Computed values

Formula & Space group & Case & Method & Remark & Atomic volume [Å³/atom] & lab value \\
\hline
Nb₄B₂TiSe & P6̄m2, No. 187 & - & PBEsol & - & 14.8 & - \\
MgZn₄S₄Se & Imm2, No. 44 & - & vdW-DF3-opt2 & - & 20.7 & - \\
FePt2Ni & P4/mmm & -0.75% biaxial strain in the (001) plane & PET-OMat-S (machine-learned potential) & - & 13.5 & - \\
La₄SSe₅ & Immm, No. 71 & - & PET-OMAD-S (machine-learned potential) & - & 30.8 & - \\
ZrTiNi₂Au₂Al₂ & P3m1, No. 156 & - & PET-OMat-S (machine-learned potential) & - & 16.1 & - \\
PbHgS₂ & I4̄2d, No. 122 & - & PET-MAD-S 1.6 (machine-learned potential) & - & 26.8 & - \\
EuFCl & P4/nmm & -1% uniaxial strain along [001] & r2SCAN & - & 19.2 & - \\
rhombohedral Se & R-3 & at 3 GPa & PET-OMat-S+D3(BJ) (machine-learned potential) & - & 23.1 & Se (R-3) at ambient pressure: volume = 27.51 Å³/atom (diffraction) \\
Fe3CoPdMn & P3m1 & - & MACE-MPA-0 (machine-learned potential) & - & 12.6 & - \\
Na2IrF6 & P-31m & +0.5% biaxial strain in the (0001) plane & PBEsol & - & 13.5 & - \\
Cd₄OS₃ & Pmn2₁, No. 31 & +1.5% strain applied along the [100] axis & HSE06 & - & 23.0 & - \\
Zr₅N₄ & R3̄m, No. 166 & - & PET-MAD-S 1.6 (machine-learned potential) & - & 13.7 & - \\
Ag₂Cr₂SnS₆ & C2/c, No. 15 & - & PBEsol & - & 21.5 & - \\
Y₂GeCl₂ & R3̄m, No. 166 & - & vdW-DF-C09 & - & 25.3 & - \\
BaSiN₂ & I4̄2d, No. 122 & - & WC & - & 14.4 & BaSiN2 (Cmce): volume = 15.09 Å³/atom (150 K, diffraction) \\
Ge₆SSe₄Te & Cm, No. 8 & pressurized to 4.5 GPa & PBEsol & - & 20.6 & - \\
NaBrF₂ & R3̄m, No. 166 & pressurized to 10 GPa & HSE06 & - & 14.9 & - \\
Hg₈S₆TeSe & Pm, No. 6 & - & PBEsol & doubtful: two programs disagree under PBEsol & 27.0 & - \\
Cs₂BaO₂ & P1̄, No. 2 & - & PBEsol & - & 28.9 & - \\
Hf₂NbMo₃ & R3̄m, No. 166 & - & PBEsol & - & 17.9 & - \\
MnCoPdAu₆ & Cm, No. 8 & - & SevenNet-0 (machine-learned potential) & - & 16.7 & - \\
C₇H₅NO₅ & P1̄, No. 2 & -0.8% biaxial strain parallel to (100) & PET-OMat-S+D3(BJ) (machine-learned potential) & - & 9.7 & unstrained C7H5NO5 (P-1): volume = 9.91 Å³/atom (120 K, diffraction) \\
PbSiGe₂ & Amm2, No. 38 & -1.6% strain applied along the [100] axis & r2SCAN & - & 25.9 & - \\
RuAl₂ & Fddd, No. 70 & +1.2% strain applied along the [010] axis & AM05 & - & 13.8 & - \\
CuAl₈ & I4/mmm, No. 139 & +2% biaxial strain parallel to (001) & HSE06 & - & 16.1 & - \\
antiperovskite Ca₃SnO & - & - & PBEsol & - & 21.7 & volume = 22.59 Å³/atom (diffraction) \\
PICl₆ & P4̄2₁m, No. 113 & pressurized to 8 GPa & SevenNet-l3i5+D3(BJ) (machine-learned potential) & - & 21.8 & - \\
Ni₂Ge & P6₃/mmc, No. 194 & -0.8% strain applied along the [112̄0] axis & PBEsol & - & 11.4 & - \\
CdAl₂O₄ & P4̄2m, No. 111 & - & WC & - & 13.2 & - \\
Fe₄CoNi₁₅ & P4/mmm, No. 123 & pressurized to 6 GPa & EAM (force field) & - & 10.7 & - \\
Ga₆AsSb₅ & R3, No. 146 & - & PET-OMAD-S (machine-learned potential) & - & 27.4 & - \\
ZnGaAlS4 & I-4 & - & r2SCAN & - & 20.9 & - \\